Formula; Symmetry; Case; Theory; Remark; Computed band gap [eV]; measured
CoTeO3; Pnma, #62; (001)-oriented surface, 7.9 Å thick film; r2SCAN+rVV10; not the ground state; 1.33; -
Ba4SbTe2Br; I4/mmm, #139; (100)-oriented surface, 6.9 Å thick film; HSE; -; 1.59; -
Sc2Mo2BC2; P1, #1; -; HSE; -; 0.00; -
CdHg3ZnTe5; Imm2, #44; (100)-oriented surface, 4.5 Å thick film; r²SCAN; -; 1.69; -
Ti2Co2Pd; P4/mbm, #127; (100)-oriented surface, 13.5 Å thick film; HSE; -; 0.00; -
PtCuGa4; P4/mmm, #123; (101)-oriented surface, 10.1 Å thick film; HSE; -; 0.00; -
InPS2Se2; C2; (100) surface, 5.9 Å film; r²SCAN; -; 1.36; -
cubic AgTaO3; -; -; evGW0@r2SCAN; -; 2.95; -
IrRh2Co4Ni; I4/mmm, #139; -; PBEsol+DMFT; -; 0.00; -
LaIrIn2; Cmcm; (001) surface, 8.1 Å film; HSE; -; 0.00; -
LiAlSe2; I-42d, #122; -; GW (G0W0 from HSE06); -; 4.71; LiAlSe2 (Pna21): band gap 3.6 eV (powder, optical band gap)
GdScGe; I4/mmm; (001) surface, 15.5 Å film; HSE; -; 0.00; -
rhombohedral NdOF; -; -; N12; -; 0.72; -
La2OSe2; Cmc21, #36; (110)-oriented surface, 8.0 Å thick film; HSE; -; 2.93; -
Be2Zn3SSe4; Cm, #8; -; HSE; -; 3.24; -
MnSbSe2Br; Pnma, #62; (010)-oriented surface, 7.9 Å thick film; HSE; not the ground state; 2.22; -
Sr4CdInSi2; Pmm2; -; GGA-PBEsol; -; 0.00; -
LaRhSn3; I4mm, #107; (100)-oriented surface, 4.7 Å thick film; r²SCAN; -; 0.00; -
Cd4ZnSTe4; Imm2, #44; -; HSE; -; 1.55; -
LaRu2GeSi; I4mm; (100) surface, 6.3 Å film; GGA-PBEsol; -; 0.00; -
ZrRu2SiGe; I4mm, #107; -; HSE; -; 0.00; -
V5Al2; C2/m; (001) surface, 19.9 Å film; HSE; -; 0.00; -
IrCo4Ni3; P3m1, #156; (11-20)-oriented surface, 6.3 Å thick film; GGA-PBEsol; -; 0.00; -
La2Co4SiGeN2; Amm2, #38; -; HSE; -; 0.00; -
RbYIn2I6; R3; -; HSE; -; 3.29; -
Nb; -; (111)-oriented film, around 11 Å in thickness; HSE; -; 0.00; -
Pd4Cu3InSn; Cm, #8; -; mBEEF; -; 0.00; -
Ba2ZrSnO6; Fm-3m; -; DD-r2SCANH; -; 6.85; BaZr0.5Sn0.5O3 (alloy, Pm-3m): band gap 4.2 eV (UV-vis diffuse reflectance at room temperature)
Na2LiRh3S6; R-3, #148; -; HSE; -; 2.14; -
Co5PdNi6; Cmmm; (010) surface, 5.2 Å film; GGA-PBEsol; -; 0.00; -
Hf2NbAl; Cmcm, #63; -; TM; -; 0.00; -
CsHO; Pnma, #62; (100)-oriented surface, 6.6 Å thick film; LDA; -; 2.63; -